BiCuS2 [R-3m]
functional: r2SCAN+rVV10
theoretical lowest direct band-gap energy E_dir: 1.585 eV
measured: BiCuS2 (Pnma): band gap 1.65 eV

ZrHfO4 [I41/amd], (110) surface, film 3.6 angstroms in thickness
functional: hybrid DFT (HSE06)
theoretical lowest direct band-gap energy E_dir: 5.134 eV

BaSn2O3 [Imma], (100) surface, 9.2 Å film
functional: DFT (r2SCAN)
theoretical lowest direct band-gap energy E_dir: 1.268 eV

Ga4AlP3As2 [R3m], (11-20) surface, 3.9 Å film
functional: TM
theoretical lowest direct band-gap energy E_dir: 2.099 eV

TiZr2HfS8 [P2], sheet, 2-layer-thick film
functional: r2SCAN+D3(BJ)
theoretical lowest direct band-gap energy E_dir: 1.060 eV

Zn4SSe2Te [R3m]
functional: DFT (PBEsol)
theoretical lowest direct band-gap energy E_dir: 0.365 eV

Sn2Ge3Se4Te [Cm], (010) surface, film 6.1 angstroms in thickness
functional: HISS+SOC
theoretical lowest direct band-gap energy E_dir: 1.424 eV

RhAsTe, (001) film, ≈12 Å thick, As → Bi substitution at the outermost As sites
functional: hybrid DFT (HSE06)
theoretical lowest direct band-gap energy E_dir: 0.592 eV

NbSr2N3 [C2/c], (001) surface, film 12.5 angstroms in thickness
functional: hybrid DFT (HSE06)
theoretical lowest direct band-gap energy E_dir: 2.794 eV

BiGaTe2 [R-3m]
functional: HISS
theoretical lowest direct band-gap energy E_dir: 0.508 eV

ZnMoO4 [P2/c], (001) surface, 9.7 Å film
functional: DFT-LDA
theoretical lowest direct band-gap energy E_dir: 2.985 eV
measured: bulk ZnMoO4 (P2/c): band gap 3.17 eV (powder, diffuse reflectance)

Zn2KCsAs2 [P-3m1]
functional: DFT (r2SCAN)
theoretical lowest direct band-gap energy E_dir: 0.797 eV

ZnO2 [Pa-3]
functional: hybrid DFT (HSE06)
theoretical lowest direct band-gap energy E_dir: 4.582 eV

GaInTe3 [C2], (100) surface, film 12.8 angstroms in thickness
functional: HISS+SOC
theoretical lowest direct band-gap energy E_dir: 0.905 eV

Zr3Hf2Se10 [C2/m]
functional: N12-SX
theoretical lowest direct band-gap energy E_dir: 1.211 eV

TiZr2Hf2Se10 [Cm]
functional: HSE06+D3
theoretical lowest direct band-gap energy E_dir: 0.899 eV

NbRhO4 [P2/c], (001) surface, film 7.7 angstroms in thickness
functional: DFT (r2SCAN)
theoretical lowest direct band-gap energy E_dir: 0.746 eV

Al2Ga2NP3 [R3m], (11-20) surface, film 3.7 angstroms in thickness
functional: HISS
theoretical lowest direct band-gap energy E_dir: 3.398 eV

ZnLiKTe2 [C2/m], (100) surface, film 6.0 angstroms in thickness
functional: DFT (PBEsol)
theoretical lowest direct band-gap energy E_dir: 1.496 eV

InCsBr3 [R-3]
functional: HISS
theoretical lowest direct band-gap energy E_dir: 2.054 eV

beta-OsP4, (001) surface, film 18.7 angstroms in thickness
functional: HISS
theoretical lowest direct band-gap energy E_dir: 1.575 eV
measured: bulk OsP4 (h, triclinic, P-1): band gap 0.6 eV (powder, 450 to 500 K, thermal gap, twice the resistivity activation energy, resistivity vs temperature)

Cs2BaCd2Te4 [C2/m], (010) surface, 7.1 Å film
functional: HSE12
theoretical lowest direct band-gap energy E_dir: 1.248 eV

RbKSb2S4 [C2], (100) surface, 7.6 Å film
functional: r2SCAN+D3(BJ)
theoretical lowest direct band-gap energy E_dir: 2.163 eV

Mg5SrP4 [P-3m1], (11-20) surface, film 8.4 angstroms in thickness
functional: hybrid DFT (HSE06)
theoretical lowest direct band-gap energy E_dir: 2.002 eV